Computed values

| crystal | space group | case | theory | mean atomic volume [Å^3/atom] | experimental value |
|---|---|---|---|---|---|
| tetragonal Ag$_5$Al | P4/mmm | under an applied pressure of 6 GPa | AM05 | 16 | - |
| hexagonal NiScSn | P6$_3$mc | - | r²SCAN | 18 | NiScSn (Pnma): volume = 18.03 Å³/atom (diffraction) |
| tetragonal Au$_2$CdSiTe$_4$ | I$\bar{4}$2m | - | HSE | 31 | - |
| tetragonal ordered Mg$_{0.5}$Zn$_{0.25}$Cd$_{0.25}$S | I$\bar{4}$ | - | GGA-PBEsol | 22 | - |
| BaCF | C2/m | +2.4% biaxial strain in the (001) plane | PET-MAD-S 1.6 (machine-learned potential) | 22 | - |
| Ru4Zn2SnGe | P4/mmm | - | SevenNet-l3i5 (machine-learned potential) | 15 | - |
| SnSi11 | P-4m2 | - | GGA-PBEsol | 21 | - |
| Zr3Ti3Ge2As | P-62m | - | HSE | 18 | - |
| trigonal ordered Cd$_2$BeS$_{0.5}$Te$_{2.5}$ | P3m1 | - | r²SCAN | 30 | - |
| trigonal InLiTe$_2$ | P$\bar{3}$m1 | under an applied pressure of 2 GPa | PBE0+SOC | 26 | - |
| orthorhombic Ir$_3$RhSn$_2$Ti$_2$ | C222 | - | GGA-PBEsol | 15 | - |
| monoclinic BrClH$_2$K$_4$O$_2$ | Pm | - | PBEsol+D3(BJ) | 20 | - |
| cubic F$_3$InV | Pm$\bar{3}$m | - | AM05 | 14 | - |
| monoclinic ordered Sn$_{0.5}$Ge$_{0.5}$ | Cm | - | r²SCAN | 29 | - |
| tetragonal CdNa$_2$SnTe$_4$ | I$\bar{4}$ | - | r2SCAN+rVV10 | 37 | - |
| trigonal Al$_3$Ga$_2$InP$_6$ | P3m1 | - | PET-OMAD-S (machine-learned potential) | 21 | - |
| tetragonal AgGaS$_2$ | - | +1.2% uniaxial strain parallel to [110] | GGA-PBEsol | 21 | unstrained AgGaS2 (I-42d): volume = 21.15 Å³/atom (diffraction) |
| Al4BAs3Sb2 | R3m | at 0.5 GPa | PET-OMat-S (machine-learned potential) | 24 | - |
| CsK3Au2As2 | Pm | - | r²SCAN | 32 | - |
| La2Ge2Se | R-3m | at 8 GPa | r2SCAN+SOC | 24 | - |
| NbB2 | Pmmn | - | r2SCAN+SOC | 11 | - |
| monoclinic ordered In$_{0.5}$Ga$_{0.5}$As | Cm | - | MACE-MPA-0 (machine-learned potential) | 27 | - |
| chalcopyrite AgAlS2 | I-42d | - | r²SCAN | 21 | volume = 20.80 Å³/atom (diffraction) |
| tetragonal CuHfScZn | P4mm | - | AM05 | 17 | - |